First-principles data

dimagnesium silicate (Mg2SiO4) (I-42d), pressure: 1.5 GPa
functional: r2SCAN+D3(BJ)-ATM
atomic volume: 10.7 Å³/atom
measured: Mg2SiO4 (Pnma) at ambient pressure: volume 10.37 Å³/atom (295 K, diffraction)

Ga3AlPd4Y2 (Amm2)
functional: HSEsol
atomic volume: 17.9 Å³/atom

Mg4RhPd (P4/mmm)
functional: SCAN+rVV10
atomic volume: 16.9 Å³/atom

Tl2SrBa2AsP3 (Cm)
functional: GGA-PBEsol
atomic volume: 27.9 Å³/atom

cubic aluminium phosphide, uniaxial strain ε = +1.2% along [111]
functional: r²SCAN
atomic volume: 20.7 Å³/atom

LaLi2KP2 (P-3m1)
functional: HSE06
atomic volume: 23.1 Å³/atom

SnAu4Y (P6/mmm)
functional: r2SCAN+SOC
atomic volume: 20.6 Å³/atom

AlGaAg2Zr2 (P-6m2)
functional: r²SCAN
atomic volume: 18.5 Å³/atom

In4GaP2As3 (Imm2), +2% (001) biaxial strain
functional: GGA-PBEsol
atomic volume: 26.3 Å³/atom

MoNbSeTe3 (P3m1)
functional: r2SCAN+rVV10
atomic volume: 25.4 Å³/atom

InAlPAs (R3m), +0.5% biaxial strain in the (0001) plane
functional: MS2
atomic volume: 24.4 Å³/atom

Ga2InTe2Se (Cm), -1.5% (001) biaxial strain
functional: rVV10
atomic volume: 31.0 Å³/atom